{"compound": "NaIn2Br3", "space_group": "C2/m, monoclinic", "system": "ordered C2 structure with 50% unlike-atom pairs", "method": "PBEsol", "remark": "doubtful: it relaxed to a cell whose proportions differ from the given one's by over 8%", "bulk modulus B [GPa]": 19}
{"compound": "Sn3S4Se2", "system": "2D form, +0.75% in-plane biaxial strain", "method": "PBEsol", "reciprocal of the direction-averaged inverse hole effective mass [mₑ]": 0.405, "strain energy [meV/atom]": 1.117, "mean in-plane 2D stress (positive = tensile) [N/m]": 0.635}
{"compound": "Mn8CoNi3Al4", "space_group": "P-43m", "method": "PBEsol", "remark": "doubtful", "unit-cell parameter a [Å]": 5.685, "density [g/cm^3]": 7.073, "mean NN distance [Å]": 2.455, "distance from cobalt to the closest atom in its first coordination shell [Å]": 2.445, "longest Co bond length in the first coordination shell [Å]": 2.460}
{"compound": "Sc2PBi", "space_group": "P6_3/mmc, hexagonal", "method": "optB88-vdW", "heat of formation [eV per atom]": -1.15}
{"compound": "Nb2GaC MAX phase", "space_group": "P63/mmc", "system": "+0.8% uniaxial strain along [11-20]", "method": "rev-vdW-DF2", "computed Eg [eV]": 0.00}
{"compound": "beta-V2O5", "space_group": "P21/m", "system": "+1% biaxial strain in the (001) plane", "method": "rev-vdW-DF2", "reciprocal of the direction-averaged inverse hole effective mass [mₑ]": 2.358, "strain energy [meV/atom]": 1.660, "mean in-plane stress (negative in compression) [GPa]": 2.469}
{"compound": "Ge2Si", "space_group": "I4/mmm, tetragonal", "method": "MACE-MPA-0 (machine-learned potential)", "remark": "doubtful", "heat of formation [eV per atom]": 0.37}
{"compound": "β-tin selenide", "space_group": "Cmcm, orthorhombic", "system": "+1.5% biaxial strain parallel to (001)", "method": "AK13", "computed direct gap Eg,dir [eV]": 1.085, "measured": "unstrained SnSe (orthorhombic layered Pmcn, Pnma): smallest direct gap 1.05 eV (300 K, polarised white-light reflection/transmission)"}
{"compound": "Ag4CoAl5", "space_group": "P4/mmm", "method": "MACE-MPA-0 (machine-learned potential)", "atomic volume [Å^3/atom]": 15.5}
{"compound": "SrGa2AsPO7", "space_group": "R3, rhombohedral", "method": "AM05", "computed direct gap Eg,dir [eV]": 3.551}
{"compound": "Zr2TiSe3Te3", "space_group": "P3m1, trigonal", "system": "under 3 GPa", "method": "r²SCAN+D3(BJ)", "relative change in volume ΔV/V0 [%]": -7.631}
{"compound": "Ni2Zn", "space_group": "Immm, orthorhombic", "method": "r²SCAN-L", "mean density of states in a window of roughly ±0.2 eV centred on EF [states/eV per atom]": 1.244, "average vF [10⁵ m/s]": 2.403}
{"compound": "La9Co2Sn3", "space_group": "P-3m1, trigonal", "method": "SG4", "atomic volume [Å^3/atom]": 28.8}
{"compound": "InSH", "space_group": "Pm, monoclinic", "system": "+2% uniaxial deformation along [001], cell otherwise fixed", "method": "HSE06+D3", "computed direct gap Eg,dir [eV]": 2.427, "reciprocal of the direction-averaged inverse hole effective mass [mₑ]": 2.726, "strain energy [meV/atom]": 1.614, "σ_uniaxial (tensile > 0) [GPa]": 1.249}
{"compound": "Zr2ReTe6", "space_group": "C2/m", "method": "HSE06", "remark": "doubtful", "net magnetization [μB/atom]": 0.21}
{"compound": "Hf4Ru5Li", "space_group": "P4/mmm, tetragonal", "system": "using the Hf4Ru5Zn cell parameters", "method": "r²SCAN+SOC", "computed Eg [eV]": 0.00}
{"compound": "Cu2CdSnTe4", "space_group": "Pmm2, orthorhombic", "method": "PET-MAD-S 1.6 (machine-learned potential)", "Hill shear modulus [GPa]": 16.03, "VRH Young's modulus [GPa]": 43.06, "isotropic Poisson ratio (VRH)": 0.343, "polycrystalline longitudinal sound velocity [km s⁻¹]": 3.363, "vt (polycrystal) [km s⁻¹]": 1.643, "Debye temperature from elastic wave velocities [K]": 176.1}
{"compound": "Zr5C4O", "space_group": "Immm, orthorhombic", "method": "SevenNet-0 (machine-learned potential)", "bulk modulus B [GPa]": 230}
{"compound": "LaBiCu2O4", "space_group": "P-3m1", "system": "on the lattice of LaYCu2O4", "method": "DSH", "computed Eg [eV]": 2.90}
{"compound": "Ca3Mn2CoRu3Sb6", "space_group": "F222, orthorhombic", "method": "MACE-MPA-0 (machine-learned potential)", "atomic volume [Å^3/atom]": 21.4}
{"compound": "HfO3", "space_group": "Cmcm, orthorhombic", "system": "+1% (010) biaxial strain, out-of-plane dimension fixed", "method": "rev-vdW-DF2", "electron effective mass [mₑ]": 1.04}
{"compound": "moissanite-6H (silicon carbide)", "method": "LDA", "atomic volume [Å^3/atom]": 10.2, "measured": "volume 10.36 Å³/atom (6-layer polytype, diffraction)"}
{"compound": "PbMgSSe", "space_group": "R3m, rhombohedral", "method": "TASK", "computed Eg [eV]": 1.04}
{"compound": "MnCo2Bi3S6", "space_group": "C2/m, monoclinic", "method": "HSE06", "mean density of states in a window of roughly ±0.4 eV centred on EF [states/eV per atom]": 0.204, "spin polarization around the Fermi energy [%]": 37.27, "largest local spin magnetic moment μ_spin [μ_B]": 4.028}
{"compound": "GaInCr2O8", "space_group": "P-3m1, trigonal", "method": "PBEsol", "density [g/cm^3]": 3.922, "mean NN distance [Å]": 1.759, "unit-cell parameter a [Å]": 5.414, "cell length c [Å]": 6.949, "mean distance between the gallium site and the 6 closest atoms [Å]": 1.949}
{"compound": "CrB-type niobium monoboride", "system": "+2.25% biaxial strain parallel to (001)", "method": "PBEsol", "R at 589 nm [%]": 51.57, "index of refraction at 589 nm": 3.237, "extinction coefficient at 589 nm": 2.964, "index of refraction at 193 nm": 1.854, "extinction coefficient at 193 nm": 2.394}
{"compound": "SrGeF", "space_group": "R-3m, rhombohedral", "system": "[1-100], [11-20] shear strain component = +2.25%", "method": "DSH", "computed Eg [eV]": 1.20}
{"compound": "Ti4InSnC2", "space_group": "P-6m2, hexagonal", "method": "r²SCAN+SOC", "mean density of states in a window of roughly ±0.2 eV centred on EF [states/eV per atom]": 0.359}
{"compound": "CsKTeF6", "space_group": "P312", "method": "PBEsol", "photon energy at which the absorption coefficient reaches 10 μm⁻¹ [eV]": 4.301, "R at 589 nm [%]": 5.590, "index of refraction at 589 nm": 1.619, "extinction coefficient at 589 nm": 0.000, "index of refraction at 193 nm": 1.637, "extinction coefficient at 193 nm": 0.001}
{"compound": "TiNi6Ge6", "space_group": "P6/mmm, hexagonal", "method": "MACE-MPA-0 (machine-learned potential)", "atomic volume [Å^3/atom]": 13.4}
{"compound": "Nd2Ir3RhGe4", "space_group": "P-4m2, tetragonal", "system": "under 5 GPa", "method": "rSCAN", "mean density of states in a window of roughly ±0.2 eV centred on EF [states/eV per atom]": 0.497}
{"compound": "CuGaSiTe4", "space_group": "I-4, tetragonal", "method": "HSE06", "atomic volume [Å^3/atom]": 29.7}